Au2In2Sb (space group #156) (at 2 GPa) was studied in DFT (r2SCAN), where its length of lattice vector a equals 4.419 Å, its lattice parameter c equals 7.043 Å, its D_calc equals 10.39 g/cm3, its average nearest-neighbor distance equals 2.812 Å, its minimum first-shell distance around Au equals 2.723 Å and its largest Au–ligand distance in the first coordination shell equals 2.913 Å.
Sn3S3Se2Te (space group #156) (-1.6% (0001) biaxial strain) was studied in r²SCAN+D3(BJ), where its length of lattice vector a equals 3.718 Å, its lattice parameter c equals 18.83 Å, its D_calc equals 5.434 g/cm3, its average nearest-neighbor distance equals 2.653 Å, its minimum first-shell distance around Te equals 2.890 Å and its largest Te–ligand distance in the first coordination shell equals 2.890 Å.
TiS (space group #187) was studied in DFT (r2SCAN), where its length of lattice vector a equals 3.267 Å, its lattice parameter c equals 3.216 Å, its D_calc equals 4.465 g/cm3, its average nearest-neighbor distance equals 2.479 Å, its minimum first-shell distance around S equals 2.479 Å and its largest S–ligand distance in the first coordination shell equals 2.479 Å. Experiment gives it a = 3.287, c = 3.21 Å (powder). Experiment gives TiS (P63/mmc) a density of 4.57 g/cm³ (x-ray).
Within DFT (r2SCAN), Sr2CrNbO6 (space group #225) (NSP calculation) is found to have a length of lattice vector a of 7.838 Å, a D_calc of 5.740 g/cm3 and an average nearest-neighbor distance of 2.105 Å. When Sr2CrNbO6 (Fm-3m) is measured, a = 7.873 Å (powder, Rietveld refinement).
Mg2Si (space group #62) (at 12 GPa) was studied in DFT (r2SCAN), where its length of lattice vector a equals 6.568 Å, its lattice parameter b equals 4.000 Å, its lattice parameter c equals 7.658 Å, its D_calc equals 2.532 g/cm3, its average nearest-neighbor distance equals 2.572 Å and its minimum first-shell distance around Si equals 2.513 Å. Measurements on Mg2Si (Fm-3m) at ambient pressure find a density of 2 g/cm³ (293 K, approximate value).
Si (space group C2/m) (+3.6% biaxial strain in the (010) plane) was studied in hybrid DFT (HSE06), where its length of lattice vector a equals 14.34 Å, its lattice parameter b equals 3.790 Å, its lattice parameter c equals 6.558 Å, its D_calc equals 2.108 g/cm3, its average nearest-neighbor distance equals 2.377 Å and its minimum first-shell distance around Si equals 2.346 Å. Measurements on unstrained Si (cubic, Fd-3m) find a density of 2.33 g/cm³ (298 K).
Within DFT (r2SCAN), MgLaScO4 (space group #39) is found to have a length of lattice vector a of 5.494 Å, a lattice parameter b of 5.448 Å, a lattice parameter c of 11.79 Å, a D_calc of 5.120 g/cm3 and an average nearest-neighbor distance of 2.023 Å.
C3H7PO2 (space group P-1) (at 1 GPa) was studied in HSE06+D3, where its length of lattice vector a equals 5.583 Å, its lattice parameter b equals 6.496 Å, its lattice parameter c equals 7.603 Å, its D_calc equals 1.404 g/cm3, its average nearest-neighbor distance equals 1.201 Å and its minimum first-shell distance around H equals 1.088 Å.
Within DFT (r2SCAN), TiCo6Al5 (space group #65) is found to have a length of lattice vector a of 4.018 Å, a lattice parameter b of 12.05 Å, a lattice parameter c of 5.707 Å, a D_calc of 6.445 g/cm3 and an average nearest-neighbor distance of 2.456 Å.
C12H12N2Te2 (space group P-1) was studied in r²SCAN+D3(BJ), where its length of lattice vector a equals 6.691 Å, its lattice parameter b equals 7.504 Å, its lattice parameter c equals 7.664 Å, its D_calc equals 2.316 g/cm3, its average nearest-neighbor distance equals 1.218 Å and its minimum first-shell distance around N equals 1.334 Å.
Within DFT (r2SCAN), NbPd7 (space group Fm-3m) (at 3 GPa) is found to have a length of lattice vector a of 7.819 Å, a D_calc of 11.64 g/cm3, an average nearest-neighbor distance of 2.764 Å and a mean Nb-site bond distance (CN = 12) of 2.764 Å.
Within DFT (r2SCAN), ScGe2 (space group #63) (-0.8% (001) biaxial strain) is found to have a length of lattice vector a of 3.829 Å, a lattice parameter b of 14.96 Å, a lattice parameter c of 3.806 Å, a D_calc of 5.794 g/cm3, an average nearest-neighbor distance of 2.675 Å and a minimum first-shell distance around Sc of 2.788 Å.
TaNb2BiO10 (space group Cm) (at 8 GPa) was studied in DFT (r2SCAN), where its length of lattice vector a equals 7.582 Å, its lattice parameter b equals 7.406 Å, its lattice parameter c equals 7.351 Å, its D_calc equals 6.878 g/cm3 and its average nearest-neighbor distance equals 1.914 Å.
CrRhPd6 (space group #123) (-3% (110) biaxial strain) was studied in DFT (r2SCAN) (remark: doubtful), where its length of lattice vector a equals 5.502 Å, its lattice parameter c equals 3.818 Å, its D_calc equals 11.43 g/cm3, its average nearest-neighbor distance equals 2.668 Å, its minimum first-shell distance around Pd equals 2.646 Å and its largest Pd–ligand distance in the first coordination shell equals 2.792 Å.
Rh3Zn (space group #44) was studied in DFT (r2SCAN), where its length of lattice vector a equals 2.721 Å, its lattice parameter b equals 8.623 Å, its lattice parameter c equals 4.663 Å, its D_calc equals 11.36 g/cm3, its average nearest-neighbor distance equals 2.628 Å and its minimum first-shell distance around Zn equals 2.627 Å.
Sr2RuAlO6 (space group #225) was studied in DFT (r2SCAN) (remark: not the ground state), where its length of lattice vector a equals 7.707 Å, its D_calc equals 5.793 g/cm3 and its average nearest-neighbor distance equals 2.072 Å.
pyrite-type GeN2 (-2% uniaxial deformation along [111]) was studied in hybrid DFT (HSE06), where its length of lattice vector a equals 4.635 Å, its D_calc equals 6.718 g/cm3, its average nearest-neighbor distance equals 1.621 Å, its minimum first-shell distance around Ge equals 1.984 Å, its largest Ge–ligand distance in the first coordination shell equals 1.998 Å and its avg. transverse strain ε_T equals 0.284 %. As measured, unstrained GeN2 (Pa-3) has a = 4.67 Å.
Within DFT (r2SCAN), Ti5Pd (space group P4/mmm) (+0.8% uniaxial strain along [001]) is found to have a length of lattice vector a of 2.910 Å, a lattice parameter c of 11.87 Å, a D_calc of 5.713 g/cm3, an average nearest-neighbor distance of 2.823 Å, a minimum first-shell distance around Pd of 2.777 Å and a largest Pd–ligand distance in the first coordination shell of 2.910 Å.
Within r²SCAN+rVV10, C10HgMn2O10 (space group P-1) (+3% biaxial strain in the (010) plane) is found to have a length of lattice vector a of 6.271 Å, a lattice parameter b of 6.047 Å, a lattice parameter c of 9.522 Å, a D_calc of 2.783 g/cm3, an average nearest-neighbor distance of 1.268 Å and a minimum first-shell distance around O of 1.144 Å. In the lab, C10HgMn2O10 (P-1) shows a = 6.325 Å (single crystal, single-crystal X-ray diffraction, on the paper's own axes).
Within DFT (r2SCAN), ordered K3Zn0.5Cd0.5H5 (space group #121) is found to have a length of lattice vector a of 7.527 Å, a lattice parameter c of 11.41 Å, a D_calc of 2.170 g/cm3, an average nearest-neighbor distance of 2.169 Å, a minimum first-shell distance around H of 1.651 Å and a largest H–ligand distance in the first coordination shell of 2.853 Å.
SrIr2P2 (space group #139) (+3% uniaxial deformation along [110]) was studied in DFT (r2SCAN), where its length of lattice vector a equals 3.996 Å, its lattice parameter c equals 11.87 Å, its D_calc equals 9.359 g/cm3, its average nearest-neighbor distance equals 2.547 Å, its minimum first-shell distance around Sr equals 3.253 Å and its largest Sr–ligand distance in the first coordination shell equals 3.578 Å.
Within DFT (r2SCAN), SnO2 (space group #61) is found to have a length of lattice vector a of 5.494 Å, a lattice parameter b of 9.646 Å, a lattice parameter c of 5.747 Å, a D_calc of 6.574 g/cm3, an average nearest-neighbor distance of 2.048 Å and a shortest interatomic distance involving Sn of 2.040 Å. Measurements on SnO2 (cassiterite, P42/mnm) find a density of 6.9 g/cm³ (average for mineral).
EuOBr (space group #129) (+1.6% uniaxial deformation along [001]) was studied in rev-vdW-DF2, where its length of lattice vector a equals 3.925 Å, its lattice parameter c equals 7.969 Å, its D_calc equals 6.705 g/cm3, its average nearest-neighbor distance equals 2.595 Å, its minimum first-shell distance around Eu equals 2.299 Å and its largest Eu–ligand distance in the first coordination shell equals 2.299 Å. Experimentally, unstrained EuOBr (P4/nmm) has a = 3.908, c = 7.973 Å and a density of 6.67 g/cm³.
Within DFT (r2SCAN), LiLa2RuO6 (space group #14) (-1.2% (001) biaxial strain) is found to have a length of lattice vector a of 5.478 Å, a lattice parameter b of 5.580 Å, a lattice parameter c of 9.610 Å, a D_calc of 6.618 g/cm3, an average nearest-neighbor distance of 2.051 Å and a minimum first-shell distance around La of 2.396 Å. In experiments on LiLa2RuO6 (P21/c), a = 5.553, b = 5.601 Å (295 K, powder X-ray diffraction, on the paper's own axes).
Within DFT (r2SCAN), Mn5FeC2 (space group #31) (at 2 GPa) is found to have a length of lattice vector a of 6.566 Å, a lattice parameter b of 4.902 Å, a lattice parameter c of 4.394 Å, a D_calc of 8.326 g/cm3, an average nearest-neighbor distance of 1.954 Å and a minimum first-shell distance around C of 1.929 Å.
Within r²SCAN+rVV10, ordered Sn0.5Ge0.5S0.5Te0.5 (space group #6) (-3% uniaxial deformation along [010]) is found to have a length of lattice vector a of 4.808 Å, a lattice parameter b of 3.904 Å, a lattice parameter c of 11.26 Å, a D_calc of 5.517 g/cm3, an average nearest-neighbor distance of 2.625 Å and a minimum first-shell distance around Te of 2.718 Å.
Within hybrid DFT (HSE06), Mg3Zn3S4Se2 (space group #156) (+2% uniaxial deformation along [1-100]) is found to have a length of lattice vector a of 4.037 Å, a lattice parameter c of 19.45 Å, a D_calc of 3.406 g/cm3, an average nearest-neighbor distance of 2.408 Å, a minimum first-shell distance around S of 2.348 Å and a largest S–ligand distance in the first coordination shell of 2.460 Å.
Within DFT (r2SCAN), Zn4HfGeO8 (space group C2/m) is found to have a length of lattice vector a of 10.47 Å, a lattice parameter b of 5.939 Å, a lattice parameter c of 6.082 Å, a D_calc of 6.836 g/cm3, an average nearest-neighbor distance of 1.955 Å and a lattice angle β of the conventional cell of 124.6 °.
Within DFT-PBEsol, Co8BC3 (space group #12) (FM) is found to have a length of lattice vector a of 8.460 Å, a lattice parameter b of 5.746 Å, a lattice parameter c of 6.049 Å, a D_calc of 8.081 g/cm3, an average nearest-neighbor distance of 1.878 Å and a lattice angle β of the conventional cell of 133.6 °.
Within DFT-PBEsol, NaAu3ZrTe4 (space group #215) is found to have a length of lattice vector a of 6.481 Å, a D_calc of 7.416 g/cm3 and an average nearest-neighbor distance of 2.759 Å.
Within DFT (r2SCAN), NiCu9 (space group #8) (-1% uniaxial deformation along [001]) is found to have a length of lattice vector a of 15.51 Å, a lattice parameter b of 2.535 Å, a lattice parameter c of 5.940 Å, a D_calc of 9.235 g/cm3, an average nearest-neighbor distance of 2.500 Å and a minimum first-shell distance around Cu of 2.487 Å.
VRu4Ge3 (space group #139) was studied in DFT (r2SCAN), where its length of lattice vector a equals 4.242 Å, its lattice parameter c equals 12.06 Å, its D_calc equals 10.30 g/cm3 and its average nearest-neighbor distance equals 2.581 Å.